Simulation summary

Formula, Symmetry, Case, Method, Remark, Result, expt.
AcPtAl, P213, compare: elements, PBEsol, -, V0 (PBEsol) 24.99 Å^3/atom; PBEsol formation energy -0.961 eV/atom, -
SnZnLa, "P-6m2, No. 187", compare: structure, PBEsol, -, V0 (PBEsol) 25.39 Å^3/atom; PBEsol formation energy -0.650 eV/atom, -
Co3HfB2, "P6/mmm, No. 191", compare: mixture, PBEsol, -, V0 (PBEsol) 9.94 Å^3/atom; PBEsol formation energy -0.649 eV/atom, volume 10.27 Å³/atom (diffraction)
Pt2C2O2Cl3, "Cm, No. 8", compare: mixture, PBEsol, -, V0 (PBEsol) 23.55 Å^3/atom; PBEsol formation energy -0.556 eV/atom, -
Hf9S, P-6m2, compare: mixture, PBEsol, -, V0 (PBEsol) 20.81 Å^3/atom; PBEsol formation energy -0.309 eV/atom, -
NbNTe, "P4/nmm, No. 129", compare: mixture, PBEsol, -, V0 (PBEsol) 18.24 Å^3/atom; PBEsol formation energy -0.655 eV/atom; maximum local magnetic moment (PBEsol) 0.00 μB, -
SnY, "Cmcm, No. 63", compare: elements, PBEsol, -, V0 (PBEsol) 26.58 Å^3/atom; PBEsol formation energy -0.836 eV/atom, -
ThSnOS2, P4/nmm, compare: mixture, PBEsol, -, V0 (PBEsol) 20.15 Å^3/atom; PBEsol formation energy -2.020 eV/atom, -
CaPtC2N2, "Amm2, No. 38", compare: mixture, PBEsol, -, V0 (PBEsol) 17.82 Å^3/atom; PBEsol formation energy -0.309 eV/atom, -
Ba2La3As4, R-3m, compare: mixture, PBEsol, -, V0 (PBEsol) 34.80 Å^3/atom; PBEsol formation energy -1.304 eV/atom, -
Ti2Fe2Li4O9, "Cmmm, No. 65", compare: mixture, PBEsol, -, V0 (PBEsol) 9.69 Å^3/atom; PBEsol formation energy -2.231 eV/atom; maximum local magnetic moment (PBEsol) 3.41 μB, -
LiTlO2, I41/amd, compare: structure, PBEsol, -, V0 (PBEsol) 11.93 Å^3/atom; PBEsol formation energy -1.164 eV/atom, -
Zn4Cs3Sb5O18, "P321, No. 150", compare: mixture, PBEsol, -, V0 (PBEsol) 17.52 Å^3/atom; PBEsol formation energy -1.542 eV/atom, -
Al3Sc3Fe2O12, "Ia-3d, No. 230", compare: mixture, PBEsol, -, V0 (PBEsol) 10.31 Å^3/atom; PBEsol formation energy -2.727 eV/atom; maximum local magnetic moment (PBEsol) 3.78 μB, -
InLi4, "R-3m, No. 166", compare: mixture, PBEsol, -, V0 (PBEsol) 17.91 Å^3/atom; PBEsol formation energy -0.225 eV/atom, -
HoSeF, P4/nmm, compare: structure, PBEsol, 4f levels left out, V0 (PBEsol) 16.82 Å^3/atom; PBEsol formation energy -2.912 eV/atom, -